Calculated properties

Zr2AgGa in Pmm2 by r2SCAN → energy of formation -0.30 eV per atom
KTaF6 in Fm-3m by HSE06 → computed band gap 8.69 eV
AlLaSn in I4/mmm by PBEsol → bulk modulus 63 GPa
CuPtF6 in R-3, +1% uniaxial strain along [0001] by PBEsol → volume 12.3 Å³ per atom [observed: unstrained CuPtF6 (P-1): volume = 12.28 Å³/atom (diffraction)]
Ba2HgO2Cl2 in C2/m, on the lattice of Sr2HgO2Cl2 by GW (G0W0 from PBE) → computed band gap 5.52 eV
SrCu2Cd in R-3m by MACE-MPA-0 (machine-learned potential) → energy of formation -0.10 eV per atom
Cd4Hg2S3TeSe2 in Cm by Stillinger-Weber (force field) → volume 27.2 Å³ per atom
Zr3PbO8 in I-42m by PBEsol → static permittivity 70.3
ordered Sc0.5Ga0.5N in P-3m1 by r2SCAN → energy of formation -1.18 eV per atom
BaSrMg4 in F-43m by PBEsol → bulk modulus 25 GPa
ordered NaSn0.5Ge0.5Br3 in R3 by HISS (remark: doubtful: the cell's symmetry or starting geometry may have kept it from a lower structure) → computed smallest direct gap 2.479 eV
ordered GaSb0.75As0.25 in R3m by PBEsol (remark: without LO-TO splitting) → top optical phonon 247 cm⁻¹